Calculated properties

[HSE06] rhombohedral Ba₄Mn₃O₁₂Th (space group R-3m, No. 166): calculated bandgap = 4.1 eV
[r²SCAN] orthorhombic Cu₁₁La₃ (space group Immm, No. 71): ħω_p = 3.36 eV, rms band velocity at the Fermi level = 4.33 ×10⁵ m/s, resistivity–mean free path product (ρλ) = 20.7 ×10⁻¹⁶ Ω m², ħω_p,min = 2.55 eV, largest intraband plasma frequency = 4.34 eV, resistivity scaling figure of merit ρλ for the best axis = 13.1 ×10⁻¹⁶ Ω m²
[r²SCAN] orthorhombic CoFe (space group Imma, No. 74): mean atomic volume = 11 Å3/atom; vs experiment: CoFe (Pm-3m): volume 11.66 Å³/atom (diffraction)
[r²SCAN] hexagonal AsCrMn (space group P-62m, No. 189): magnetic polarization J = 0.012 T, spin polarization at the Fermi level = 82 %
[r²SCAN] Ta2Fe3Sn (space group P63/mmc): closest Fe–Fe contact distance = 2.34 Å, first-neighbor distance r(Fe–Sn) = 2.59 Å, first-neighbor distance r(Ta–Fe) = 2.92 Å
[HSE06] Pd2RhSe2 (space group Ibam): calculated bandgap = 0.0 eV
[r²SCAN+rVV10] monoclinic Bi₃InSe₆ (space group P2₁/m, No. 11): principal EFG component V_zz at the In site = -7.05 ×10²¹ V/m², In-site field-gradient asymmetry parameter = 0.28, unsigned quadrupole coupling constant (QCC) of In = 132 MHz, In NQR frequency ν_NQR (highest line) = 21.8 MHz
[r²SCAN] Li3Ca2PaS6 (space group C2/m): energy separation ΔE to the next valence band = 0.08 eV